Simulation summary

Task: estimate the r2SCAN+rVV10 result for Co4CuSc5 (1 1 0) (P4/mmm) (8.7 Å film).
Answer: theoretical electronic band gap 0.00 eV

Task: estimate the LDA result for Rh2Ru (0 0 1) (I4/mmm) (11.3 Å film).
Answer: theoretical electronic band gap 0.00 eV

Task: estimate the HSE06 result for Fe3Pt (P63/mmc).
Answer: theoretical electronic band gap 0.00 eV

Task: estimate the r2SCAN result for BaZnOS (P3m1).
Answer: theoretical electronic band gap 2.73 eV
As measured, BaZnOS (Cmcm) has an optical gap of 3.9 eV (give or take 0.3, at an unstated temperature, by diffuse-reflectance spectroscopy).

Q: What does HISS+SOC give for Be4CdTe5 (1 0 0) (I-4m2) (8.1 Å film)?
A: The theoretical electronic band gap is 2.25 eV.

Task: estimate the PBEsol+DMFT result for the (10-10) surface of FeCo8Ni3 (P-31m) (3.7 Å film).
Answer: theoretical electronic band gap 0.00 eV

Task: estimate the r2SCAN result for BaBi2Zn2 (P-3m1).
Answer: theoretical electronic band gap 0.00 eV

Task: estimate the LDA result for CdMgS3Zn (10-10) (P63mc) (3.4 Å film).
Answer: theoretical electronic band gap 1.41 eV

Task: estimate the optB88-vdW result for Mo4Sc3 (I4/mmm).
Answer: theoretical electronic band gap 0.00 eV

Task: estimate the HSE06 result for La3Pd2Sn4 (0 1 0) (C2/m) (9.4 Å film).
Answer: theoretical electronic band gap 0.00 eV

Q: What does HSE06 give for CSiV3 (1 1 0) (Cmcm) (5.8 Å film)?
A: The theoretical electronic band gap is 0.00 eV.

Task: estimate the TPSS result for Ag2C2N2TeS (Pmn21).
Answer: theoretical electronic band gap 2.01 eV

Task: estimate the HSE06 result for Cd3HgS10Zn6 (Pm).
Answer: theoretical electronic band gap 2.28 eV

Q: What does HSE06 give for Ag2CuInSe4 (I-42m)?
A: The theoretical electronic band gap is 0.00 eV.

Task: estimate the HSE12s result for Pd2AsTe (P21/c).
Answer: theoretical electronic band gap 0.00 eV

Task: estimate the HSE06 result for AgO8ScW2 (I-4m2).
Answer: theoretical electronic band gap 3.10 eV

Task: estimate the r2SCAN+rVV10 result for BiCa2OSbSr2 (1 0 0) (I4mm) (4.8 Å film).
Answer: theoretical electronic band gap 0.68 eV

Task: estimate the SCAN0 result for ZnTa2N4 (Fd-3m).
Answer: theoretical electronic band gap 1.94 eV

Task: estimate the optB86b-vdW result for AlMn (1 1 0) (Pm-3m) (18.5 Å film).
Answer: theoretical electronic band gap 0.00 eV

Task: estimate the HSEsol result for FeNb2O6 (0 1 0) (C2/m) (3.7 Å film).
Answer: theoretical electronic band gap 2.39 eV
In the lab, bulk FeNb2O6 (columbite, Pbcn) shows a band gap of 2.08 eV (Fe2+ to Nb5+ charge transfer).

Q: What does HSE06 give for GaMg (11-20) (P-6m2) (4.7 Å film)?
A: The theoretical electronic band gap is 0.00 eV.

Q: What does HSE12 give for AuFeSb4 (0 0 1) (P21/c) (12.9 Å film) (remark: doubtful)?
A: The theoretical electronic band gap is 0.29 eV.

Task: estimate the HSE06 result for Ni3Rh (1 0 0) (I4/mmm) (3.5 Å film).
Answer: theoretical electronic band gap 0.00 eV

Task: estimate the PBE0-1/3 result for GePb3Se4 (C2/m).
Answer: theoretical electronic band gap 1.30 eV

Q: What does PBEsol+DMFT give for AsCaNi2Si (I4mm)?
A: The theoretical electronic band gap is 0.00 eV.

Task: estimate the HSE06+D3 result for a sheet of LaHBr2 (P63/mmc) (2 layers).
Answer: theoretical electronic band gap 5.11 eV

Q: What does HSE06 give for ordered CdS0.2Te0.8 (Cm)?
A: The theoretical electronic band gap is 1.39 eV.

Q: What does DD-PBE0 give for Rb2SbScTe4 (P2/m)?
A: The theoretical electronic band gap is 1.60 eV.

Q: What does LDA give for a (010)-cut slab of Ag2FeLa5 (about 12 Å thick (on the ordered crystal's own axes))?
A: The theoretical electronic band gap is 0.00 eV.

Q: What does PBEsol give for a (10-10)-cut slab of Ag2LaLiP2 (about 15 Å thick (on the ordered crystal's own axes)) (remark: doubtful: the gap is so narrow that the bands may be crossed or inverted)?
A: The theoretical electronic band gap is 0.03 eV.

Task: estimate the PBEsol result for Ag2LaY (1 1 0) (P4/mmm) (10.3 Å film).
Answer: theoretical electronic band gap 0.00 eV

Task: estimate the HSEsol result for a (10-11)-cut slab of Ga8MgPd6 (about 12 Å thick (on the ordered crystal's own axes), with Sn for the outermost Ga).
Answer: theoretical electronic band gap 0.00 eV